At the rVV10 level, GaTe in R-3m (-1.5% uniaxial strain along [11-20]) shows a mean atomic volume of 31 Å³/atom. As measured, unstrained GaTe (C2/m) has a volume of 29.94 Å³/atom (diffraction).

At the DFT (PBEsol) level, Al2NP in Pmn2_1, #31 (+3% biaxial strain in (001), no Poisson relaxation) shows a strain-induced change in total energy of 24.74 meV atom⁻¹ and a mean in-plane stress σ∥ (positive = tensile) of 8.518 GPa.

According to WC, Cu3Al in I4/mmm, #139 has a formation energy from the elements of -0.2 eV per atom. Experimentally, Cu3Al (phase not stated) has a formation enthalpy of -16.8 kcal/mol (298 K).

According to PET-OMAD-S (machine-learned potential), SrAuSi in Pmma, #51 has a mean atomic volume of 24 Å³/atom.

At the rVV10 level, HfZrNbTe6 in P3m1, #156 (biaxially strained by -1.6% in the (0001) plane) shows a mean density of states in a window of roughly ±0.2 eV centred on EF of 0.498 states/eV per atom, a strain-induced change in total energy of 3.677 meV atom⁻¹ and a mean in-plane stress σ∥ (positive = tensile) of -1.182 GPa.

According to HSE06 hybrid DFT, Cs2K3LiF6 in C2, #5 has a computed energy gap of 7.3 eV.

At the MACE-MPA-0 (machine-learned potential) level, RuCu2Ag in P3m1, #156 shows a bulk modulus B of 143 GPa.

According to HSE06 hybrid DFT, Cd3Al3Bi3SeS2 in Cm, #8 (same cell size and shape as Cd3Ga3Bi3SeS2) has a computed lowest direct band-gap energy E_dir of 0.194 eV.

At the DFT (PBEsol) level, Ba3Pd3Zn3GaSi2 in Cm, #8 (remark: without LO-TO splitting) shows a top zone-centre optical mode of 314 cm^-1.

At the PET-OMAD-S (machine-learned potential) level, ε-Au3In (at 9 GPa) shows a mean atomic volume of 17 Å³/atom. In experiments on Au3In (Pmmn) at ambient pressure, the volume is 17.98 Å³/atom (diffraction).

According to BEEF-vdW, HfSn2S5Se in P3m1, #156 (remark: doubtful: it relaxed to a cell whose proportions differ from the given one's by over 8%) has a computed lowest direct band-gap energy E_dir of 1.167 eV.

According to BEEF-vdW, Mg2NbPd3 in P4/mmm, #123 has a mean density of states in a window of roughly ±0.2 eV centred on EF of 0.460 states/eV per atom.

At the r2SCAN meta-GGA level, MgZn5S2Se2Te2 in C2 shows a formation energy from the elements of -0.9 eV per atom.

At the r2SCAN meta-GGA level, ordered NbW0.5Mo4.5 in Immm, #71 (remark: doubtful) shows an energy relative to the composition-weighted average of NbMo3 and WMo3 in their Immm forms of -3.296 meV atom⁻¹.

At the LAK level, Pb2GeSSe2 in I4mm, #107 (remark: doubtful: it includes the strain energy of another functional's geometry) shows a formation energy from the elements of -0.5 eV per atom.

At the MS1 level, Zr2TaNbGe2 in P-4m2, #115 shows a mean atomic volume of 18 Å³/atom.

According to DFT (PBEsol), tetragonal lanthanum vanadate in I4_1/amd, #141 (at 4.5 GPa) (remark: without LO-TO splitting) has a top zone-centre optical mode of 896 cm^-1. In experiments on LaVO4 (P21/c) at ambient pressure, the highest zone-centre phonon is 882 cm⁻¹ (single crystal, polarized Raman).

According to r2SCAN+SOC, SnGePAs in R3m, #160 has a computed energy gap of 0.0 eV.

According to HSEsol, CuH2N in P-42_1m, #113 has a computed lowest direct band-gap energy E_dir of 1.521 eV.

According to HSE06 hybrid DFT, TaNbWZn in I4/mmm, #139 has a bulk modulus B of 196 GPa.

According to r2SCAN meta-GGA, HfRuAl2 in F-43m has a mean atomic volume of 16 Å³/atom.

At the DFT (PBEsol) level, TiNbWRu in Pmmm, #47 shows a lowest optical phonon frequency at Γ (imaginary shown as negative) of 160.4 cm^-1, an electron-phonon coupling strength λ of 0.305 and an electron mean free path at room temperature of 12.73 nm.

At the r2SCAN+SOC level, Y3PBi2 in P-3m1, #164 shows a formation energy from the elements of -1.3 eV per atom.

According to MACE-MPA-0 (machine-learned potential), HfNbRuCu in Pmmm, #47 has a VRH shear modulus G of 28.00 GPa, a Young's modulus (Voigt–Reuss–Hill average) of 78.93 GPa, a Poisson's ratio from the Hill-averaged bulk and shear moduli of 0.409, a longitudinal sound velocity vl (polycrystalline) of 4.048 km/s, a polycrystalline shear wave velocity of 1.585 km/s and a Debye temperature (elastic) of 211.2 K.

At the PET-OMat-S (machine-learned potential) level, InGa3TiSb5 in R3m, #160 (remark: without LO-TO splitting) shows a top zone-centre optical mode of 233 cm^-1.

At the r2SCAN meta-GGA level, indium tantalate in C2/m, #12 (uniaxial [010] strain of +1.5%) (remark: without LO-TO splitting) shows a top zone-centre optical mode of 912 cm^-1. In the lab, unstrained InTaO4 (P2/c) shows a highest zone-centre phonon of 829 cm⁻¹ (powder, Raman scattering).

According to DFT (PBEsol), ZnPbHg2SeTe3 in Pmm2 has a mean atomic volume of 33 Å³/atom.

According to PET-MAD-S 1.6 (machine-learned potential), Ir2PtCu2Al3 in Cmm2, #35 has a VRH shear modulus G of 62.91 GPa, a Young's modulus (Voigt–Reuss–Hill average) of 169.9 GPa, a Poisson's ratio from the Hill-averaged bulk and shear moduli of 0.350, a longitudinal sound velocity vl (polycrystalline) of 4.772 km/s, a polycrystalline shear wave velocity of 2.289 km/s and a Debye temperature (elastic) of 320.9 K.

At the r2SCAN+SOC level, TaWB2 in C2, #5 shows a mean atomic volume of 11 Å³/atom.

At the HSE06 hybrid DFT level, Ta2GaC MAX phase in P63/mmc (+2.4% biaxial strain in the (0001) plane) (remark: without LO-TO splitting) shows a top zone-centre optical mode of 670 cm^-1.

At the EAM (force field) level, MoNi2 in Fd-3m shows a VRH shear modulus G of 68.69 GPa, a Young's modulus (Voigt–Reuss–Hill average) of 179.8 GPa, a stiffness matrix element C11 of 231.3 GPa, a stiffness matrix element C12 of 119.6 GPa, a stiffness matrix element C44 of 78.90 GPa and a Poisson's ratio from the Hill-averaged bulk and shear moduli of 0.309.

According to MACE-MPA-0 (machine-learned potential), Ti4MoCu3 in P4/mmm, #123 has a stiffness matrix element C44 of 55.00 GPa, a Poisson's ratio from the Hill-averaged bulk and shear moduli of 0.342, a longitudinal sound velocity vl (polycrystalline) of 5.302 km/s, a polycrystalline shear wave velocity of 2.598 km/s and a Debye temperature (elastic) of 352.9 K.